Crystal, Space group, Case, Functional, Remark, Result, measured
GdPd2Si2, I4/mmm, "-4.5% uniaxial strain along [001], other dimensions held", DFT (r2SCAN), -, magnetic moment 1.43 μ_B/atom, -
tetragonal Ag2BaAs2, #139, -, TM, -, average volume per atom 22.7 Å³/atom, "volume = 23.02 Å³/atom (295 K, diffraction)"
InGa2AlSb4, P-42m, -, hybrid DFT (HSE06), -, θD from the mean sound velocity 259.3 K, -
rhombohedral GaHf2C, #160, under 2 GPa, hybrid DFT (HSE06), "doubtful: the average over energy may be far from the value at the Fermi level itself, and can even change the other way", electronic density of states near the Fermi level (within about 0.2 eV) 0.188 states/eV per atom, -
tetragonal ordered RhPdSb0.5As0.5, #99, +2% uniaxial deformation along [110], MACE-MPA-0 (machine-learned potential), -, total energy per atom referenced to zero strain 2.466 meV atom⁻¹; uniaxial tensile stress (negative in compression) 2.244 GPa, -
AgCuS, Cmcm, -2% biaxial strain in the (001) plane, PBEsol+D3, doubtful: it relaxed to a cell whose proportions differ from the given one's by over 8%, theoretical band gap 0.51 eV, "unstrained AgCuS (room-temperature orthorhombic (beta), Cmc21): band gap = 1.25 eV (powder, 300 K, diffuse reflectance)"
orthorhombic CrTe2, #58, biaxially strained by +1% in the (001) plane, hybrid DFT (HSE06), not the ground state, maximum local spin moment 3.087 μB, -
monoclinic As2Se3, #12, -, MS-B86bl, -, theoretical Eg^dir 0.766 eV, "As2Se3 (phase not stated): smallest direct gap = 2.2 eV (single crystal, optical absorption and photoconduction)"
tetragonal SnCs2Cl5Br, #107, -, DFT (r2SCAN), doubtful, hole effective mass mh* harmonically averaged over directions 1.486 m_e, -
Ge6SnTe8, R-3, -, DFT (LDA), doubtful: it includes the strain energy of another functional's geometry, ΔHf 0.01 eV atom⁻¹, -
hexagonal CuAgCa2As2, #187, -, DFT (r2SCAN), doubtful: the gap is so narrow that the bands may be inverted, hole effective mass mh* harmonically averaged over directions 0.069 m_e, -
SO3, P21/c, -, mBEEF, -, hole effective mass mh* harmonically averaged over directions 3.693 m_e; median energy of optical excitations 11.54 eV, -